r2SCAN predicts that monoclinic AgHgVO4 (Pc) has an average volume per atom of 17.5 Å³ per atom. When AgHgVO4 (C2) is measured, the volume is 14.04 Å³/atom (293 K, diffraction). r2SCAN predicts that hexagonal Ti2TaZnC2 (P6_3/mmc) has an average volume per atom of 12.9 Å³ per atom. HSEsol predicts that SnGe2Cl4 (P-3m1) has an average volume per atom of 30.5 Å³ per atom. HSE06 gives rhombohedral RbZn2(BO3)Cl2 (R32) an average volume per atom of 22.1 Å³ per atom. HSE06 gives K3BP2 (C2/c) an average volume per atom of 29.3 Å³ per atom. In the lab, it shows a volume of 29.20 Å³/atom (diffraction). r²SCAN+rVV10 gives CsCrTe2 (R-3m) an average volume per atom of 32.2 Å³ per atom. r²SCAN+rVV10 predicts that trigonal NaC4 (P-3m1) has an average volume per atom of 16.5 Å³ per atom. r2SCAN gives orthorhombic Ba2Mn3ZnP4 (C222) an average volume per atom of 21.4 Å³ per atom. PBE gives trigonal Tl2WO4 (P-3m1) an average volume per atom of 21.6 Å³ per atom. r2SCAN predicts that tetragonal RhSbO4 (P-42_1m) has an average volume per atom of 11.2 Å³ per atom. PBE predicts that orthorhombic Sr2OI2 (Ibam) has an average volume per atom of 32.9 Å³ per atom. As measured, it has a volume of 31.09 Å³/atom (173 K, diffraction). r²SCAN+rVV10 gives tetragonal RbPb2F5 (I4/mcm) an average volume per atom of 18.2 Å³ per atom.